At the r²SCAN+rVV10 level, Sn5SbTe4 (I4/mmm, no. 139) shows a volume of 30.9 Å^3/atom.
At the r²SCAN level, Cs2Pt (P63/mmc, no. 194) shows a volume of 38.0 Å^3/atom.
According to r²SCAN, Sc2TiZnN (P4/mmm, no. 123) has a volume of 15.7 Å^3/atom.
At the r²SCAN+U level, Ba2MnO4 (Pna21, no. 33) shows a volume of 16.8 Å^3/atom.
At the r²SCAN+rVV10 level, ZnF2·4H2O (Pca21, no. 29) shows a volume of 8.0 Å^3/atom. Experimentally, it has a volume of 8.39 Å³/atom (diffraction).
At the r²SCAN level, Ca5La (P4/mmm) shows a volume of 42.6 Å^3/atom.
At the r²SCAN level, Ti3Co (Pnma, no. 62) shows a volume of 15.4 Å^3/atom.
According to r²SCAN+rVV10, Rb2Cu3Br8 (P-1) has a volume of 29.7 Å^3/atom.
According to r²SCAN, MnFeRhSi (F-43m, no. 216) has a volume of 12.2 Å^3/atom.
At the r²SCAN+rVV10 level, C9H8N3O5SV (P21/m, no. 11) shows a volume of 10.2 Å^3/atom.
At the r²SCAN level, Ni2SbTe3 (C2/m, no. 12) shows a volume of 22.9 Å^3/atom.
According to r²SCAN, Sr5Ca2Sn3N2 (Cmmm, no. 65) has a volume of 27.7 Å^3/atom.
At the r²SCAN level, LiNbFeGe (F-43m, no. 216) shows a volume of 12.6 Å^3/atom.
At the r²SCAN level, Cs2Cd2O3 (P21/c, no. 14) shows a volume of 20.7 Å^3/atom.
At the r²SCAN level, SrAu2Zn2 (I4/mmm, no. 139) shows a volume of 21.3 Å^3/atom.
According to r²SCAN+rVV10, Ta2WSe2S4 (P3m1, no. 156) has a volume of 20.5 Å^3/atom.
At the r²SCAN level, Ba2Sr6Ca (C2/m, no. 12) shows a volume of 57.2 Å^3/atom.
According to r²SCAN, Ni2Pd4Cu (P1, no. 1) has a volume of 13.4 Å^3/atom.
According to r²SCAN, Pd2ZnAl3 (P4/mmm, no. 123) has a volume of 14.4 Å^3/atom.
According to r²SCAN+rVV10, C5H4MgN2O5 (P21, no. 4) has a volume of 9.8 Å^3/atom. As measured, it has a volume of 10.06 Å³/atom (293 K, diffraction).
At the r²SCAN level, ScCoIrSn (F-43m, no. 216) shows a volume of 16.1 Å^3/atom.
At the r²SCAN level, LuRh4B4 (I41/acd, no. 142) shows a volume of 11.4 Å^3/atom. In experiments on LuRh4B4 (Ccce), the volume is 11.36 Å³/atom (diffraction).
At the r²SCAN level, Na6MgH8 (Fm-3m, no. 225) shows a volume of 13.8 Å^3/atom.
According to r²SCAN, V3Mn2Al (P4mm) has a volume of 13.5 Å^3/atom.